compound & symmetry & system & functional & volume [Å³ per atom] & experiment \\
\hline
WMoS2Se2 & P-6m2 & - & SevenNet-l3i5+D3(BJ) (machine-learned potential) & 18.5 & - \\
ZrSiO$_{4}$ (zirconium silicate) & #26 & - & rigid-ion Morse (force field) & 17.5 & ZrSiO4 (I41/amd): volume = 10.97 Å³/atom (diffraction) \\
Pb3LaTa3O12 & R3m & +2% uniaxial strain along [0001] & PET-OMAD-S+D3(BJ) (machine-learned potential) & 13.2 & - \\
face-centered cubic palladium & - & +1% uniaxial strain along [111] & DFT (PBE) & 15.4 & unstrained Pd (Fm-3m): volume = 14.75 Å³/atom (diffraction) \\
MgCd$_{3}$Zn$_{2}$O$_{6}$ & #156 & - & DFT (PBE) & 14.5 & - \\
Ta$_{2}$NbN$_{3}$ & #44 & - & PET-OMat-S (machine-learned potential) & 11.0 & - \\
PtCoO$_{2}$ & #166 & at 6 GPa & PET-MAD-S 1.6 (machine-learned potential) & 10.0 & - \\
Mg$_{2}$PtPb & #194 & - & DFT (PBEsol) & 20.4 & - \\
GeSiCSn & #6 & - & DFT (PBEsol) & 18.1 & - \\
InPO$_{4}$ (indium phosphate) & #62 & - & DFT (PBEsol) & 12.5 & InPO4 (Cmcm): volume = 11.75 Å³/atom (diffraction) \\
LaCuOS (lanthanum copper oxysulfide) & #129 & +1.5% biaxial strain in the (110) plane & PET-OMat-S (machine-learned potential) & 17.3 & unstrained LaCuOS (P4/nmm): volume = 17.00 Å³/atom (diffraction) \\
CsCuO & Cmcm & - & PBE+U+D3 & 26.5 & volume = 25.60 Å³/atom (diffraction) \\
potarite (PdHg) & #123 & +1.5% biaxial strain in the (001) plane & PET-OMat-S (machine-learned potential) & 18.2 & unstrained PdHg (P4/mmm): volume = 16.91 Å³/atom (diffraction) \\
CdGaS$_{2}$Cl & #10 & - & MACE-MPA-0 (machine-learned potential) & 24.3 & - \\
SnSi$_{2}$O$_{6}$ & #5 & - & DFT (PBEsol) & 14.1 & - \\
Nb$_{2}$TiWO$_{8}$ & #8 & +1.5% uniaxial strain along [001] & SevenNet-0 (machine-learned potential) & 14.1 & - \\
TaW$_{6}$ & #69 & +1% biaxial strain in the (010) plane & GFN1-xTB (tight binding) & 17.2 & - \\
Ta2O5 & Cmmm & - & PET-OMAD-S (machine-learned potential) & 13.8 & Ta2O5 (Pmmm): volume = 12.73 Å³/atom (diffraction) \\
ScBN$_{2}$ & #25 & - & rev-vdW-DF2 & 10.2 & - \\
Pt$_{2}$Ni$_{2}$GeSi$_{3}$ & #6 & +3.6% uniaxial strain along [001] & PET-OMat-S (machine-learned potential) & 14.2 & - \\
CdHgSe$_{2}$ & #115 & - & Stillinger-Weber (force field) & 27.9 & - \\
Ag$_{5}$CuSn$_{2}$ & #25 & -1.2% uniaxial strain along [100] & PET-MAD-S 1.6 (machine-learned potential) & 18.0 & - \\
MoFeB & #69 & +3% biaxial strain in the (001) plane & DFT (PBE) & 11.3 & - \\
PrFe$_{6}$Sn$_{6}$ & #63 & - & DFT (PBE) & 17.9 & - \\
TaVS$_{5}$ & #107 & at 1 GPa & DFT (PBE) & 31.4 & - \\
BaSbBr & #69 & - & revPBE+D3(BJ) & 37.1 & - \\
MgCa$_{2}$Zn$_{2}$O$_{5}$ & #160 & - & DFT (PBE) & 14.5 & - \\
1T-HfSe2 & P-3m1 & - & PBE+D3(BJ) & 24.3 & - \\
Pb3SnTi2O9 & Pmm2 & - & DFT-LDA & 12.5 & - \\
CaF2-type nickel disilicide & - & at 16 GPa & DFT-LDA & 11.9 & NiSi2 (Fm-3m) at ambient pressure: volume = 13.17 Å³/atom (diffraction) \\
Cu2MgSiO4 & P-3m1 & - & DFT (PBE) & 11.0 & - \\
NaTlSb2Se4 & C2/m & - & SevenNet-0 (machine-learned potential) & 28.3 & - \\